Computed values

## As2 Ga5 P2 Sb1 [R3m], (11-20) slab, 6.1 Å thick film
PBE results
electron affinity: 4.69 eV

## Co1 Ge1 Ni1 Si1 [P21/m], (001) slab, 5.9 Å thick film
r2SCAN results
work function Φ: 4.36 eV

## Ge1 La1 O5 Y1 [Pc]
PBE results
shear modulus (VRH average): 34.94 GPa
Young's modulus (Voigt–Reuss–Hill average): 92.37 GPa
Poisson's ratio (Voigt–Reuss–Hill average): 0.322

## C14 Laves phase NbFe2 [P63/mmc], (10-10) surface, 4.1 Å film
SevenNet-l3i5 (machine-learned potential) results
surface energy: 1.98 J m⁻²

## diamond cubic silicon [Fd-3m]
PBE results
calculated electronic band gap: 0.67 eV
measured: band gap 1.12 eV (diamond cubic, 300 K, absorptance spectroscopy with Tauc analysis)

## Mo2 S6 Zr1 [Cm]
PBE+D3(BJ) results
cell volume per atom: 18.3 Å3/atom

## SrCd2Sb2 [P-3m1], (11-20) surface, 7.1 Å film
r2SCAN results
E_vac − E_VBM: 4.11 eV

## Cd4 S1 Se1 Te4 Zn2 [C2]
LDA results
hole conductivity effective mass (directional harmonic mean): 0.139 m_e
shear modulus (VRH average): 18.27 GPa
Young's modulus (Voigt–Reuss–Hill average): 49.25 GPa
frequency of the highest optical mode at Γ in the computed cell: 266.0 cm⁻¹
energy of mixing ΔE_mix (reference states: Cd2ZnSTe2 and Cd2ZnSeTe2, both in space group Imm2): -0.532 meV per atom
Poisson's ratio (Voigt–Reuss–Hill average): 0.348

## InAlBAs3 [P3m1], (11-20) surface, 3.9 Å film
PBE results
surface energy: 0.26 J m⁻²

## Al4 Cu1 Pt1 [P4/mmm]
PBE results
B_0: 108 GPa

## Al1 Hf2 Rb1 S6 [P4/mmm]
LDA results
heat of formation: -1.43 eV/atom

## Si3C2Ge [P21], neutral Ge vacancy, 24-atom cell
r2SCAN results
avg. 1NN radial relaxation around the defect (+ outward, − inward): -0.192 Å
maximum atomic displacement in the host lattice: 0.347 Å

## Ca12Bi2PSb3O3 [Fmm2]
PBEsol results
electron effective mass: 0.22 m_e

## Lu1 O3 Y1 [P-3m1], (11-20) slab, 3.6 Å thick film
PBE results
electron affinity: 1.99 eV

## tin dioxide (SnO2) [P3121], (0001) slab, 10.4 Å thick film
PBE+D3(BJ) results
electron affinity: 5.43 eV
measured: SnO2 (P42/mnm): electron affinity 4.8 eV

## La1 P2 Ru2 [I4/mmm], (101) slab, 11.3 Å thick film
PBE+rVV10L results
remark: doubtful: it includes the strain energy of another functional's geometry
surface energy: 1.77 J m⁻²